Simulation summary

| Formula | Space group | Case | Functional | Remark | Calculated VBM–CBM gap [eV] | experiment |
|---|---|---|---|---|---|---|
| MnCoGa | I4mm | no spin | DFT (r2SCAN) | - | 0.00 | - |
| Ga₂Ca₃N₄ | I4₁/acd | - | hybrid DFT (HSE06) | - | 2.79 | - |
| ZrCa₆O₈ | Fm-3m | start: r²SCAN | GW (G0W0 from r²SCAN) | - | 6.88 | - |
| Cu₂SiSe₃ | Cc | - | an optimally tuned hybrid with spin-orbit coupling | - | 1.46 | - |
| stannite ZnCu₂GeSe₄ | - | - | hybrid DFT (HSE06) | - | 0.88 | ZnCu2GeSe4 (phase not stated): band gap 1.6 eV (direct) |
| InCdPSe | R3m | - | hybrid DFT (HSE06) | - | 1.36 | - |
| Ba₃Sb₂P | P-62m | - | hybrid DFT (HSE06) | - | 0.84 | - |
| Ce2Co2Ge2C | C2/m | - | DFT (r2SCAN) | - | 0.00 | - |
| SrAs₂O₆ | P6₃/mcm | - | hybrid DFT (HSE06) | - | 5.64 | - |
| Ce₂K₂Se₅ | Cmce | - | hybrid DFT (HSE06) | - | 1.15 | - |
| MgIn2Te4 | I-4 | - | hybrid DFT (HSE06) | - | 2.03 | - |
| AlYGeO₅ | Pbam | - | hybrid DFT (HSE06) | - | 5.95 | - |
| OsCa₂NaO₆ | P2₁/c | - | r²SCANh | - | 0.90 | - |
| PdVTi₂ | Fm-3m | - | DFT (r2SCAN) | - | 0.00 | - |
| SnGeO₄ | P3₁21 | - | hybrid DFT (HSE06) | - | 4.27 | - |
| ZnSb₂O₆ | P4₂/mnm | - | DD-r²SCANH with spin-orbit coupling | - | 3.83 | band gap 3.31 eV (single crystal, 295 K, UV-vis absorption edge) |
| Rh₃Ca₂Si₅ | C2/c | - | DFT (r2SCAN) | - | 0.00 | - |
| SrCa3O4 | Pm-3m | - | DD-r²SCANH with spin-orbit coupling | - | 6.38 | - |
| In₂Ba₃P₄ | C2/c | - | hybrid DFT (HSE06) | - | 1.82 | - |
| Zn₃LaAs₃ | Pnma | - | hybrid DFT (HSE06) | - | 0.44 | - |
| Ru₆La₂CaP₆ | Immm | - | DFT (r2SCAN) | - | 0.00 | - |
| Li3As | P63/mmc | - | hybrid DFT (HSE06) | - | 1.16 | - |
| DyNa₂Cl₅ | Pnma | - | hybrid DFT (HSE06) | 4f levels left out | 6.07 | - |
| Magnéli phase V₇O₁₃ | - | - | r²SCAN+U | - | 0.00 | - |
| Ti₄ZrSr₅O₁₅ | R-3m | - | hybrid DFT (HSE06) | - | 3.55 | SrTi0.8Zr0.2O3 (alloy, Pm-3m): band gap 3.19 eV (nanostructure, UV-visible absorption onset) |
| In₂Ce₂Ba₄O₁₁ | Pm | - | r²SCANh | - | 3.37 | - |
| ScIn3S6 | I41/amd | - | hybrid DFT (HSE06) | - | 1.77 | - |
| ZnSnAsP | Cc | - | hybrid DFT (HSE06) | - | 1.21 | - |
| Nb₂Cd₃O₈ | Cmce | - | hybrid DFT (HSE06) | - | 4.73 | - |
| Ti2GeN | P63/mmc | - | DFT (PBEsol) | - | 0.00 | - |
| InSc₃S₆ | I4₁/amd | - | hybrid DFT (HSE06) | - | 1.85 | - |
| MgZn2Te3 | Imm2 | - | hybrid DFT (HSE06) | - | 2.56 | - |